{"compound": "HfSi₂N₄", "space_group": "Pm", "method": "MACE-MPA-0 (machine-learned potential)", "V/N [Å^3/atom]": 12}
{"compound": "SiGe", "space_group": "P3m1", "experimental value": "Si0.5Ge0.5 (alloy, amorphous): optical gap = 1.45 eV (film, hydrogenated a-Si,Ge:H, about 50 at.% Ge, glow discharge, Tauc plot)", "method": "r2SCAN", "theoretical maximum bandgap in the neighbourhood of the Fermi energy [eV]": 0.617, "theoretical E_gap (HOMO-LUMO) [eV]": 0.617}
{"compound": "HAlO₂", "space_group": "Pa-3", "experimental value": "HAlO2 (Pnma): volume = 7.38 Å³/atom (diffraction)", "method": "PBEsol", "V/N [Å^3/atom]": 7}
{"compound": "NiCu3", "space_group": "Cmmm", "system": "neutral Cu-on-Ni antisite, 32-atom cell, Cu-rich", "method": "PBEsol", "ΔEf [eV]": 0.0}
{"compound": "cubic BAs", "space_group": "F-43m", "system": "(110) surface, 10.2 Å film", "method": "r2SCAN+D3(BJ)", "E_vac − E_CBM [eV]": 4.7}
{"compound": "zinc-blende CdO", "system": "(110) slab, 5.5 Å film", "method": "r2SCAN+D4", "IP [eV]": 5.7}
{"compound": "NiPtFe₂", "space_group": "Pmmm", "system": "(110) slab, 8.5 Å film", "method": "PBEsol", "WF [eV]": 5.1}
{"compound": "TiWTe8", "space_group": "P422", "method": "HSEsol", "theoretical electronic band gap [eV]": 0.0}
{"compound": "ordered Sc₀.₈Al₀.₂N", "space_group": "I4/mmm", "method": "PBEsol", "C44 [GPa]": 175.6, "νH": 0.194, "longitudinal acoustic velocity (polycrystalline average) [km/s]": 10.08, "shear sound speed (polycrystalline) [km/s]": 6.212, "Debye temperature (elastic) [K]": 925.6}
{"compound": "Ag₄GeCS₆", "space_group": "Cm", "method": "LDA", "remark": "doubtful: it includes the strain energy of another functional's geometry", "mixing energy relative to Ag₂GeS₃ and Ag₂CS₃ in the Cmc21 structure [meV atom⁻¹]": 72.70}
{"compound": "CaSi₂", "space_group": "P4₃32", "system": "Ca_Si⁰ defect, 24-atom cell", "method": "PBE", "average nearest-neighbor outward relaxation at the defect site [Å]": 0.238, "largest atomic shift in the host crystal [Å]": 0.775}
{"compound": "LiO₄I", "space_group": "I4₁/a", "system": "ultrathin sheet, 1 layer", "method": "PBEsol+D3(BJ)", "IP [eV]": 8.4}